r²SCAN predicts that Pd4CuGaAs (space group P4/mmm, No. 123) has a lattice constant a of 3.980 Å, a unit-cell parameter c of 6.650 Å, a density of 9.994 g/cm³ and a mean distance to the closest neighbouring atom of 2.569 Å.
r²SCAN predicts that MgNb2O6 (space group Pbcn) has a lattice constant a of 14.22 Å, a b lattice parameter of 5.716 Å, a unit-cell parameter c of 5.028 Å, a density of 4.975 g/cm³, a mean distance to the closest neighbouring atom of 1.891 Å and a minimum nearest-neighbour distance for Nb of 1.803 Å. Experiment gives it a = 14.188, b = 5.7, c = 5.033 Å (diffraction, on the paper's own axes) and a density of 5.04 g/cm³ (columbite).
HSE gives orthorhombic tridymite (silica) (space group C2221, No. 20) (-1% biaxial strain in the (100) plane) a lattice constant a of 5.002 Å, a b lattice parameter of 8.769 Å, a unit-cell parameter c of 8.264 Å, a density of 2.202 g/cm³, a mean distance to the closest neighbouring atom of 1.604 Å and a minimum distance from Si to its nearest neighbors of 1.599 Å. As measured, SiO2 (C2221) has a = 5.034, b = 8.755, c = 8.212 Å (diffraction, on the paper's own axes). As measured, unstrained SiO2 (α-tridymite, C2221) has a density of 2.26 g/cm³ (natural mineral).
r²SCAN predicts that TaNb3C2P2 (space group P3m1, No. 156) has a lattice constant a of 3.302 Å, a unit-cell parameter c of 11.53 Å, a density of 8.320 g/cm³ and a mean distance to the closest neighbouring atom of 2.310 Å.
r²SCAN gives Ti3MoN2 (space group Imm2, No. 44) a lattice constant a of 4.158 Å, a b lattice parameter of 4.174 Å, a unit-cell parameter c of 8.592 Å, a density of 5.959 g/cm³ and a mean distance to the closest neighbouring atom of 2.021 Å.
r²SCAN predicts that Zn2GeSiN4 (space group I-4, No. 82) has a lattice constant a of 4.496 Å, a unit-cell parameter c of 8.515 Å, a density of 5.547 g/cm³ and a mean distance to the closest neighbouring atom of 1.835 Å.
r²SCAN gives MgAg2Al2 (space group C2/m, No. 12) a lattice constant a of 13.26 Å, a b lattice parameter of 4.454 Å, a unit-cell parameter c of 3.023 Å, a density of 5.603 g/cm³, a mean distance to the closest neighbouring atom of 2.724 Å and a β angle of the conventional unit cell of 102.5 °.
GGA-PBEsol gives RbAsCl3F (space group P1, No. 1) (-4.5% biaxial strain in the (001) plane) (remark: doubtful) a lattice constant a of 4.881 Å, a b lattice parameter of 5.009 Å, a unit-cell parameter c of 8.175 Å, a minimum distance from F to its nearest neighbors of 1.764 Å, a distance from fluorine to the furthest atom in its first coordination sphere of 1.764 Å and a strain perpendicular to the (001) plane of 4.667 %.